First-principles data

With PET-OMat-S (machine-learned potential), we obtain for fcc Zr a speed of sound (longitudinal, polycrystalline) of 4.274 km/s, a transverse acoustic velocity v_T in polycrystalline form of 2.039 km/s and a Debye temperature from elastic constants of 239.4 K. Measurements on Zr (P63/mmc) find a longitudinal speed of sound of 4.77 km/s (ultrasonic) and a Debye temperature of 291 K (calorimetric, low-temperature limit). Measurements on Zr (hexagonal, P63/mmc) find a transverse speed of sound of 2250 m/s (298 K).
With SevenNet-0 (machine-learned potential), we obtain for cubic HfNbFe4 (F-43m) a speed of sound (longitudinal, polycrystalline) of 4.688 km/s, a transverse acoustic velocity v_T in polycrystalline form of 2.273 km/s and a Debye temperature from elastic constants of 317.0 K.
Calculations on WO3 (Pm-3m) with PET-OMAD-S (machine-learned potential) yield a speed of sound (longitudinal, polycrystalline) of 7.574 km/s, a transverse acoustic velocity v_T in polycrystalline form of 4.231 km/s and a Debye temperature from elastic constants of 584.9 K. Measurements on WO3 (phase not stated) find a Debye temperature of 380 K (1 to 55 K, calorimetric, heat capacity).
With DFT (PBE), we obtain for B1 InAs a speed of sound (longitudinal, polycrystalline) of 3.791 km/s, a transverse acoustic velocity v_T in polycrystalline form of 1.946 km/s and a Debye temperature from elastic constants of 225.7 K. Measurements on InAs (F-43m) find a longitudinal speed of sound of 4.2 km/s, a transverse speed of sound of 2.35 km/s and a Debye temperature of 249 K (bulk value).
With MACE-MPA-0 (machine-learned potential), we obtain for L12 Pt3In a speed of sound (longitudinal, polycrystalline) of 3.921 km/s, a transverse acoustic velocity v_T in polycrystalline form of 1.844 km/s and a Debye temperature from elastic constants of 241.8 K. When it is measured, the Debye temperature is 272 K (Cu3Au type, calorimetric, extrapolated to 0 K).
With GFN1-xTB (tight binding), we obtain for Pt7Li (Fm-3m) (on the lattice of Pt7Cu) a speed of sound (longitudinal, polycrystalline) of 3.008 km/s, a transverse acoustic velocity v_T in polycrystalline form of 0.991 km/s and a Debye temperature from elastic constants of 131.1 K.
With DFT (r2SCAN), we obtain for wurtzite GaAs (P63mc) a speed of sound (longitudinal, polycrystalline) of 5.058 km/s, a transverse acoustic velocity v_T in polycrystalline form of 2.976 km/s and a Debye temperature from elastic constants of 346.5 K. Experiment gives GaAs (F-43m) a longitudinal speed of sound of 5.24 km/s, a transverse speed of sound of 3.35 km/s (300 K) and a Debye temperature of 344 K (0 K).
Calculations on cubic LiPbH3 (Pm-3m) (constrained to the LiBaH3 lattice) with DFT (PBEsol) yield a speed of sound (longitudinal, polycrystalline) of 3.138 km/s, a transverse acoustic velocity v_T in polycrystalline form of 2.017 km/s and a Debye temperature from elastic constants of 284.9 K.
With DFT (PBE), we obtain for NbN (P63mc) a speed of sound (longitudinal, polycrystalline) of 6.610 km/s, a transverse acoustic velocity v_T in polycrystalline form of 2.740 km/s and a Debye temperature from elastic constants of 390.5 K. In experiments on NbN (hexagonal epsilon-NbN, P63/mmc), the longitudinal speed of sound is 8.77 km/s (ceramic, 300 K, ultrasonic interferometry) and the transverse speed of sound is 4.91 km/s (ceramic, 300 K, ultrasonic interferometry). In experiments on NbN (phase not stated), the Debye temperature is 309 K.
Calculations on TaCd3 (Pm-3m) with PET-OMat-S (machine-learned potential) yield a speed of sound (longitudinal, polycrystalline) of 3.866 km/s, a transverse acoustic velocity v_T in polycrystalline form of 2.074 km/s and a Debye temperature from elastic constants of 254.3 K.
Calculations on monoclinic Ga4P2AsSb (Pm) with DFT (r2SCAN) yield a speed of sound (longitudinal, polycrystalline) of 5.264 km/s, a transverse acoustic velocity v_T in polycrystalline form of 3.107 km/s and a Debye temperature from elastic constants of 360.9 K.
With GFN1-xTB (tight binding), we obtain for 2H-SiGe a speed of sound (longitudinal, polycrystalline) of 5.916 km/s, a transverse acoustic velocity v_T in polycrystalline form of 3.246 km/s and a Debye temperature from elastic constants of 378.0 K.
Calculations on kappa-Fe3AlC (Pm-3m) with DFT (r2SCAN) (remark: doubtful) yield a speed of sound (longitudinal, polycrystalline) of 6.849 km/s, a transverse acoustic velocity v_T in polycrystalline form of 3.777 km/s and a Debye temperature from elastic constants of 564.9 K.
Calculations on CsCl-type NiAl with PET-OMAD-S (machine-learned potential) yield a speed of sound (longitudinal, polycrystalline) of 6.257 km/s, a transverse acoustic velocity v_T in polycrystalline form of 3.178 km/s and a Debye temperature from elastic constants of 466.7 K.
With PET-MAD-S 1.6 (machine-learned potential), we obtain for LaN (Fm-3m) (on the lattice of LaO) a speed of sound (longitudinal, polycrystalline) of 6.101 km/s, a transverse acoustic velocity v_T in polycrystalline form of 3.356 km/s and a Debye temperature from elastic constants of 432.5 K. Experiment gives unstrained LaN (Fm-3m) a Debye temperature of 300 K (calorimetric).
With MACE-MPA-0 (machine-learned potential), we obtain for cubic LaO (Fm-3m) a speed of sound (longitudinal, polycrystalline) of 5.667 km/s, a transverse acoustic velocity v_T in polycrystalline form of 2.885 km/s and a Debye temperature from elastic constants of 377.4 K. In the lab, LaO (Fm-3m) shows a Debye temperature of 305 K (polycrystal, calorimetric, normal-state heat capacity).
Calculations on cubic HgO (F-43m) with PW91 yield a speed of sound (longitudinal, polycrystalline) of 3.048 km/s, a transverse acoustic velocity v_T in polycrystalline form of 0.774 km/s and a Debye temperature from elastic constants of 99.32 K.
Calculations on L12 ScIn3 with DFT (PBEsol) yield a speed of sound (longitudinal, polycrystalline) of 3.733 km/s, a transverse acoustic velocity v_T in polycrystalline form of 1.925 km/s and a Debye temperature from elastic constants of 228.8 K.
Calculations on cubic SnSe2 (Pa-3) with DFT (PBE) (remark: doubtful: the cell is unstable against strain in DFT) yield a speed of sound (longitudinal, polycrystalline) of 2.832 km/s, a transverse acoustic velocity v_T in polycrystalline form of 0.878 km/s and a Debye temperature from elastic constants of 95.16 K. Experimentally, SnSe2 (1T, CdI2-type, P-3m1) has a Debye temperature of 180 K (powder, calorimetric, low-temperature heat capacity).
Calculations on Ge (P43212) with GFN1-xTB (tight binding) yield a speed of sound (longitudinal, polycrystalline) of 4.495 km/s, a transverse acoustic velocity v_T in polycrystalline form of 2.647 km/s and a Debye temperature from elastic constants of 310.0 K. In experiments on Ge (Fd-3m), the longitudinal speed of sound is 5.32 km/s and the Debye temperature is 375 K (single crystal, from elastic constants, measured elastic constants). In experiments on Ge (cubic, Fd-3m), the transverse speed of sound is 3.207 km/s (0 K).
Calculations on L12 Pt3Al with PET-MAD-S 1.6 (machine-learned potential) yield a speed of sound (longitudinal, polycrystalline) of 4.408 km/s, a transverse acoustic velocity v_T in polycrystalline form of 2.300 km/s and a Debye temperature from elastic constants of 312.1 K.
Calculations on Ag with GFN1-xTB (tight binding) yield a speed of sound (longitudinal, polycrystalline) of 3.897 km/s, a transverse acoustic velocity v_T in polycrystalline form of 1.578 km/s and a Debye temperature from elastic constants of 199.6 K. When it is measured, the longitudinal speed of sound is 3600 m/s (typical value), the transverse speed of sound is 1.59 km/s (polycrystal, 293 K) and the Debye temperature is 214 K (from elastic constants, from room-temperature elastic data).
Calculations on cubic WNbMo2 (Fm-3m) with MACE-MPA-0 (machine-learned potential) yield a speed of sound (longitudinal, polycrystalline) of 6.365 km/s, a transverse acoustic velocity v_T in polycrystalline form of 3.213 km/s and a Debye temperature from elastic constants of 422.2 K.
With DFT (PBEsol), we obtain for monoclinic B5AlP4As2 (Cm) a speed of sound (longitudinal, polycrystalline) of 8.854 km/s, a transverse acoustic velocity v_T in polycrystalline form of 5.507 km/s and a Debye temperature from elastic constants of 758.0 K.